DFT results

## Ge1 Te4 Zr1 in Cmc21, at 1.5 GPa
vdW-DF-cx results
calculated band gap: 0.18 eV
experimental value: Ge1 Te4 Zr1 (Cmc21): optical gap = 0.5 eV (roughly, an indirect gap, at room temperature, from a Tauc plot, on bulk flakes)

## Cu2 La2 O5 in Pbam, +2.4% biaxial strain in the (001) plane
BEEF-vdW results
density of states within about 0.4 eV of the Fermi level: 0.254 states/eV per atom

## Xe in Fm-3m, at 8 GPa
DSH results
calculated smallest direct gap: 9.327 eV
experimental value: Xe (solid, Fm-3m) at ambient pressure: band gap = 9.32 eV (4.2 K, exciton absorption series limit)

## In1 Ir2 U2 in P4/mbm
LDA results
net magnetic moment: 0.13 μB/atom

## F5 Pb2 Rb1 in I4/mmm
vdW-DF3-opt2 results
shear modulus (Hill average): 15.69 GPa
Young's modulus (Hill average): 40.23 GPa
elastic constant C11: 94.52 GPa
elastic constant C12: 34.87 GPa
elastic constant C13: 7.88 GPa

## Nb2Cu3 in I4/mmm
LDA results
remark: doubtful: it includes the strain energy of another functional's geometry
formation energy: 0.20 eV/atom

## C4H9NO2S in P-1
r2SCAN+D3(BJ)-ATM results
volume: 8.6 Å³/atom
experimental value: volume = 8.89 Å³/atom (255 K, diffraction)

## TiSn2NbSe8 in P3m1, -2% biaxial strain in the (0001) plane
rVV10 results
volume: 24.3 Å³/atom

## Ga2 Ir1 Mn2 Ni3 in P-4m2
PBEsol results
net magnetic moment: 0.97 μB/atom

## As1 P3 Pd2 Sr1 in Imm2, -1.6% biaxial strain in the (010) plane
HSE12s results
energy relative to the unstrained cell: 6.982 meV/atom
mean in-plane stress, positive in tension: -3.590 GPa

## pyrochlore Y2Mo2O7, +2% biaxial strain in the (001) plane, other dimensions held
r²SCAN results
density of states within about 0.4 eV of the Fermi level: 0.229 states/eV per atom
spin polarisation near the Fermi level: 99.99 %
largest spin moment on one atom: 1.776 μB
energy relative to the unstrained cell: 13.06 meV/atom
mean in-plane stress, positive in tension: 8.561 GPa

## α-CO in P213
r2SCAN+D3(BJ) results
median energy of the optical transitions: 10.90 eV

## Al1 Cu1 Fe1 in P4/nmm, spins up-up-down-down
WC results
net magnetic moment: 0.00 μB/atom

## C14 TaCo2 in P63/mmc, +3.6% biaxial strain in the (10-10) plane
LAK results
calculated band gap: 0.00 eV

## Mn1 Nb2 Se4 in C2/m, spins ferromagnetic
PBEsol results
formation energy: -0.77 eV/atom

## Al4 Nb1 Ru5 in P4/mmm, at 5 GPa
PBEsol results
density of states within about 0.2 eV of the Fermi level: 0.611 states/eV per atom

## 1T-VTe2 in P-3m1, spins alternating (10-10) planes
HSE06+D3(BJ) results
calculated band gap: 0.00 eV

## Ti2 W5 in C2/m, -0.8% uniaxial strain along [010]
r²SCAN results
volume: 15.9 Å³/atom

## C2 Cr2 N3 V3 in R3m
LDA (VWN) results
net magnetic moment: 0.39 μB/atom

## As4 N3 O6 Rb1 in P6/mmm
DD-r2SCANH results
calculated smallest direct gap: 5.670 eV
median energy of the optical transitions: 10.13 eV

## Ge1 I1 La1 Zn1 in R-3m, +1.2% biaxial strain in the (0001) plane
rev-vdW-DF2 results
energy relative to the unstrained cell: 2.037 meV/atom
mean in-plane stress, positive in tension: 1.108 GPa

## C16H22N2O4S in P1, at 2 GPa
rVV10 results
lattice constant a: 4.966 Å
lattice constant b: 5.498 Å
lattice constant c: 15.07 Å
density: 1.510 g/cm³
mean distance to the nearest neighbour: 1.153 Å
shortest distance from H to its first shell of neighbours: 1.025 Å
experimental value: C16H22N2O4S (P1): a = 5.207, b = 5.876, c = 15.339 Å (single crystal, 173 K, single-crystal X-ray diffraction, on the paper's own axes)

## Mo4 W5 in I4/mmm, +1.5% uniaxial strain along [110]
r²SCAN results
volume: 15.9 Å³/atom

## cotunnite HfO2 in Pnma, -3% biaxial strain in the (001) plane
PBEsol results
mean electron effective mass: 0.78 m_e

## Pb5 Sr1 Te6 in C2/m, -1.5% biaxial strain in the (001) plane
revPBE0 results
calculated smallest direct gap: 2.141 eV

## Cs6 O1 Se2 in P-3m1, at 0.5 GPa
mTASK results
median energy of the optical transitions: 9.130 eV

## Co1 F4 Pb1 in C2/m
SevenNet-0 (machine-learned potential) results
lowest optical phonon at the zone centre (negative if imaginary): 40.25 cm⁻¹

## La4 P1 Sn1 Te2 in P2/m
r²SCAN results
formation energy: -1.65 eV/atom

## B1 Ga6 P6 Sb1 in R3m
PBEsol results
density of states within about 0.4 eV of the Fermi level: 0.104 states/eV per atom

## S in C2221
LDA results
shear modulus (Hill average): 8.97 GPa
Young's modulus (Hill average): 23.25 GPa
Poisson's ratio (Hill average): 0.297
hole mass (harmonic mean over directions): 1.221 m_e
experimental value: S (Fddd): Young's modulus = 19.5 GPa; S (amorphous, glassy): shear modulus = 2.1 GPa (273 K), Poisson's ratio = 0.379 (273 K)

## Al1 Mn1 Pt2 in Cmmm, +3% biaxial strain in the (010) plane, other dimensions held
PBEsol results
remark: not the ground state
calculated band gap: 0.00 eV

## Mg4 Ni1 Pd2 Rh1 Sb4 in I222
PET-OMat-S (machine-learned potential) results
shear modulus (Hill average): 21.89 GPa
Young's modulus (Hill average): 59.63 GPa
Poisson's ratio (Hill average): 0.362
longitudinal speed of sound in a polycrystal: 3.909 km/s
transverse speed of sound in a polycrystal: 1.816 km/s
elastic Debye temperature: 224.4 K